Calculated properties

InSbO2 [R-3m] | DFT (PBEsol) | formation energy: -0.8 eV per atom
ordered Rb<sub>0.6</sub>Na<sub>0.4</sub>Br [I4/mmm, tetragonal], (001)-plane biaxial strain: +3% | DFT (PBE) | calculated smallest direct gap: 3.722 eV
barium triselenide (BaSe<sub>3</sub>) [P-42<sub>1</sub>m, tetragonal], under uniaxial strain of +3% in the [100] direction, other dimensions fixed | DFT (PBEsol) (remark: doubtful) | mean electronic relative permittivity: 9.188 | long-wavelength refractive index (mean over directions): 3.031
BaBrPPb [Pmm2, orthorhombic] | PBEsol+D3(BJ) | formation energy: -0.7 eV per atom
Ga<sub>2</sub>LaPt<sub>3</sub> [P6/mmm, hexagonal], (0001)-plane biaxial strain: +2% | DFT (r2SCAN) | lattice constant a: 5.748 Å | lattice constant c: 3.936 Å | density: 12.73 g/cm³ | mean distance to the nearest neighbour: 2.698 Å | shortest distance from Pt to its first shell of neighbours: 2.574 Å | longest distance from Pt to its first shell of neighbours: 2.874 Å
PtS<sub>2</sub>Se<sub>2</sub>V [C2/m, monoclinic], +2% uniaxial deformation along [001] | PBE+D3(BJ) | volume: 19 Å³ per atom
cubic tungsten trioxide, +2% biaxial (110) strain at constant perpendicular cell length | DFT (PBE) | lowest optical phonon at the zone centre (negative if imaginary): -372.5 cm⁻¹
Li<sub>2</sub>NbO<sub>6</sub>Ta [C2, monoclinic], (001)-plane biaxial strain: -0.75% | HSE06@PBE | calculated smallest direct gap: 5.866 eV
ordered Ga<sub>0.5</sub>Al<sub>0.5</sub>As [Pmn2<sub>1</sub>, orthorhombic] | DFT (PBE) (remark: without LO-TO splitting) | highest zone-center phonon frequency: 358 cm⁻¹
PtSSe [C2/m, monoclinic], (010)-plane biaxial strain: +3% | optB88-vdW | energy relative to the unstrained cell: 11.70 meV/atom | mean in-plane stress, positive in tension: 2.926 GPa
LaYP2 [P4/mmm] | PET-MAD-S 1.6 (machine-learned potential) | shear modulus (Hill average): 53.89 GPa | Young's modulus (Hill average): 131.3 GPa | elastic constant C11: 143.2 GPa | elastic constant C12: 66.94 GPa | elastic constant C13: 21.75 GPa | elastic constant C33: 190.8 GPa
gallium phosphide (GaP) [R-3m, rhombohedral], (10-10)-plane biaxial strain: -0.8% | DFT (PBE) (remark: doubtful) | mean electronic relative permittivity: 12.47 | long-wavelength refractive index (mean over directions): 3.532 [experiment: unstrained GaP (F-43m): electronic permittivity = 9.075 (single crystal), refractive index = 3.3 (300 K)]
AlCuMn<sub>2</sub> [Pmmm, orthorhombic] | PBE+rVV10L (remark: doubtful: it includes the strain energy of another functional's geometry) | formation energy: 0.0 eV per atom
Ga3Al4P2As5 [Cm] | DFT (PBEsol) | calculated smallest direct gap: 1.497 eV
rutile germanium dioxide [P4<sub>2</sub>/mnm, tetragonal], (001)-plane biaxial strain: +0.5% | DFT (PBEsol) (remark: without LO-TO splitting) | highest zone-center phonon frequency: 808 cm⁻¹ [experiment: unstrained GeO2 (rutile-type, P42/mnm): highest zone-centre phonon = 873 cm⁻¹ (300 K, micro-Raman spectroscopy)]
cadmium chloride (CdCl<sub>2</sub>), 2D sheet, under an in-plane biaxial strain of +2% | vdW-DF2 | electron affinity: 5.0 eV
aluminum phosphate (AlPO<sub>4</sub>) [I-4, tetragonal] | DFT (PBE) | bulk modulus: 21 GPa [experiment: AlPO4 (berlinite, P3121): bulk modulus = 36 GPa (single crystal, isothermal, pressure derivative assumed 4, static compression)]
ZrGeSi4N8 [Pm], -3.6% biaxial strain in the (001) plane, other dimensions held | DFT (PBE) | mean distance to the nearest neighbour: 1.739 Å | shortest distance from N to its first shell of neighbours: 1.682 Å | longest distance from N to its first shell of neighbours: 1.853 Å
CaO<sub>6</sub>PbSn<sub>2</sub> [Amm2, orthorhombic], under an applied pressure of 2 GPa | DFT (PBE) | longest distance from Pb to its first shell of neighbours: 2.721 Å | change in volume: -1.567 %
ordered ZnTe<sub>0.75</sub>Se<sub>0.25</sub> [Pm-3m, cubic] | PW91 | density of states within about 0.2 eV of the Fermi level: 0.468 states/eV per atom
orthorhombic CaCl2 [Pnnm], +2% biaxial strain in the (100) plane, other dimensions held | DFT (PBEsol) | mean distance to the nearest neighbour: 2.747 Å | shortest distance from Cl to its first shell of neighbours: 2.747 Å | longest distance from Cl to its first shell of neighbours: 2.760 Å
O<sub>6</sub>Sr<sub>2</sub>TiZr [I4/m, tetragonal], -1% uniaxial deformation along [001] | DFT (PBEsol) | static dielectric constant: 92
α-NaFeO2-type potassium bismuth sulfide | GW (G₀W₀@PBEsol) | calculated band gap: 2.1 eV [experiment: band gap = 1.55 eV (powder, diffuse reflectance)]
BaPb<sub>2</sub>S<sub>6</sub>Sr [I-42m, tetragonal], under an applied pressure of 3 GPa | DFT (PBEsol) | change in volume: -5.891 %
CoCuPtTi [Pmmm, orthorhombic] | EAM (force field) (remark: doubtful: it relaxed to a cell whose proportions differ from the given one's by over 8%) | volume: 13 Å³ per atom
MnRb<sub>2</sub>Te<sub>2</sub> [Ibam, orthorhombic], under an applied pressure of 8 GPa | DFT (PBEsol) | largest spin moment on one atom: 3.948 μB
PdPtRu<sub>3</sub>Si<sub>5</sub> [P4mm, tetragonal] | DFT (PBE) | volume: 13 Å³ per atom
B<sub>2</sub>InN<sub>2</sub>P [P3m1, trigonal] | rev-vdW-DF2 | volume: 10 Å³ per atom
indium monosulfide (InS) [Fm-3m, cubic] | DFT (PBE) | volume: 23 Å³ per atom [experiment: InS (Pnnm): volume = 23.29 Å³/atom (diffraction)]
PbHgTe2 [R-3m], at 2 GPa | optB88-vdW | volume: 32 Å³ per atom
AlGa<sub>2</sub>InO<sub>6</sub> [R3, rhombohedral] | MACE-MPA-0 (machine-learned potential) | elastic constant C44: 73.69 GPa | Poisson's ratio (Hill average): 0.300 | longitudinal speed of sound in a polycrystal: 7.002 km/s | transverse speed of sound in a polycrystal: 3.746 km/s | elastic Debye temperature: 571.6 K
ordered PbSe<sub>0.6</sub>Te<sub>0.4</sub> [C2/m, monoclinic], -2.4% biaxial (0001) strain at constant perpendicular cell length | rev-vdW-DF2 | calculated smallest direct gap: 0.411 eV